DFT results

Crystal  Symmetry  System  Functional  Remark  Result  experiment
RbTe  Pbam  uniaxial [100] strain of +0.8%  HSE06@PBE  -  calculated smallest direct gap 1.718 eV  -
In$_{2}$BAl$_{2}$N$_{5}$  I$\bar{4}$m2  -  r²SCAN  doubtful  directionally averaged hole effective mass (harmonic mean) 0.504 m₀  -
Zr2STe3  P-3m1  -  rev-vdW-DF2  -  mean density of states in a window of roughly ±0.4 eV centred on E$_{F}$ 0.303 states/eV per atom  -
Fe$_{7}$Pt  Pmmm  -  rVV10  -  volume per atom 13 Å3/atom  -
Hf$_{3}$AlAs  Cmcm  -  GGA-PBEsol  -  E$_{form}$ -0.4 eV/atom  -
Pu  Fddd  +3.6% biaxial strain in the (010) plane  MACE-MPA-0 (machine-learned potential)  -  volume per atom 18 Å3/atom  unstrained Pu (P21/m): volume = 20.04 Å³/atom (diffraction)
Pd$_{6}$AlPb  Amm2  -  r²SCAN  -  mass density 11.52 g/cm^3; avg. NN distance r$_{NN}$ 2.727 Å; a 7.858 Å; cell length b 5.652 Å; c 16.99 Å; ⟨d⟩ from the Pb site to its 12 NNs 2.862 Å  -
BaLa$_{2}$Fe  R$\bar{3}$m  -  r²SCAN  without LO-TO splitting  maximum zone-center phonon frequency (no LO-TO splitting) 114 1/cm  -
PbSnO$_{3}$  Pnma  P = 6 GPa  OFR2  doubtful: it includes the strain energy of another functional's geometry  ΔH relative to Fd$\bar{3}$m -158.1 meV atom⁻¹  -
Na$_{4}$KI$_{5}$  R$\bar{3}$m  in the Na$_{4}$AgI$_{5}$ lattice  HSE  -  calculated smallest direct gap 4.856 eV  -
LaNiO$_{6}$Cl  P312  -  r2SCAN+rVV10  not the ground state  largest local magnetic moment (spin contribution) 1.633 μ_B  -
Zr$_{2}$TiCu$_{3}$  P4/mmm  -  HSEsol  -  mean density of states in a window of roughly ±0.2 eV centred on E$_{F}$ 0.416 states/eV per atom; DOS spin polarization near E$_{F}$ -5.82 %; largest local magnetic moment (spin contribution) 0.939 μ_B  -